Formula & Space group & Method & Result & experimental value \\
\hline
VAu$_4$ & No. 12 & HSE06 & density of states within about 0.4 eV of the Fermi level 0.222 states/eV per atom; largest spin moment on one atom 2.566 μB & VAu4 (I4/m): ordered moment = 1 μB (for V, pulsed-field magnetization) \\
LaZr3 & Cmmm & BEEF-vdW & volume 26 Å³ per atom & - \\
Cd$_4$Zn$_2$STe$_5$ & No. 156 & PBE0-1/3 & calculated smallest direct gap 2.208 eV & - \\
InNiBi & No. 216 & PBEsol+DMFT & calculated band gap 0.0 eV & - \\